Computed values

We ran DFT-HSE06 on Al2Rb2SeS3 [P1] and found that its volume is 30.2 Å³ per atom.
When the (001) surface of NiPd2 [I4/mmm] (21.8 Å thick) is calculated with DFT-HSE06, the theoretical bandgap is 0.00 eV.
We ran DFT-HSE06 on double perovskite ZrLa2MgO6 and found that its lattice parameter a is 5.652 Å, its b is 5.782 Å, its lattice parameter c is 9.834 Å, its crystal density is 6.156 g/cm^3, its mean nearest-neighbor separation is 2.146 Å and its lattice angle β of the conventional cell is 124.8 °.
When the (001) surface of Ga2Nb3C [P4_132] (8.8 Å thick) is calculated with DFT-PBEsol, the surface energy σ is 2.73 J/m2.
We ran HSEsol on selenium replacing sulfur (site 4 of 4) in InNb6S8 [P3] (6.25% Se substitution) and found that its density of states within about 0.4 eV of the Fermi energy is 0.174 states/eV per atom.
When neutral aluminum on the phosphorus site (site 2 of 2) in Al5P3Sb2 [Imm2] (50-atom supercell, elemental reference states) is calculated with mBEEF (remark: doubtful: it includes the strain energy of another functional's geometry), the ΔE_f is 3.92 eV.
As measured, undoped CuGaO2 (R-3m) has a band gap of 2.55 eV (powder, optical absorption). When bismuth replacing gallium in delafossite copper(I) gallium oxide (25% Bi substitution) is calculated with WC, the theoretical widest band gap in the vicinity of the Fermi level is 1.244 eV and the theoretical E_gap (HOMO-LUMO) is 1.244 eV.
We ran optB88-vdW on Fe substituting for Co in ScCoAl5 [P4/mmm] (1 in 4) (remark: doubtful: it includes the strain energy of another functional's geometry) and found that its ΔE_sub is 0.45 eV.
When W2Ta2ZrHf3Si4 [Pm] is calculated with DFT-PBEsol, the volume is 16.8 Å³ per atom.
We ran DFT-r2SCAN on a neutral Mg-on-Ag antisite (site 2 of 5) in MgAg12Sn3 [P4/mmm] (32-atom cell, from the pure elements) and found that its ΔE_f is -0.50 eV.
When the (11-20) surface of AuCs5As2 [R-3m] (15.3 Å thick) is calculated with HSE12, the theoretical bandgap is 0.66 eV.
We ran WC on Al5AgSe8 [P-42m] and found that its volume is 24.3 Å³ per atom.
When B4As3P [P6_3mc] is calculated with DFT-r2SCAN, the volume is 13.1 Å³ per atom.
When the (100) surface of NiPt2Fe [I-4m2] (7.4 Å thick) is calculated with AM05, the net magnetic moment μ is 1.12 μB/atom.
We ran r2SCAN+D3(BJ)-ATM on tin replacing sulfur (4-fold site) in silver thioaluminate (AgAlS2) [P3m1] (substituted fraction x = 1/18) and found that its ΔE_sub is 4.48 eV.
When In3Te4 [R-3m] is calculated with DFT-HSE06, the density of states within about 0.4 eV of the Fermi energy is 0.194 states/eV per atom.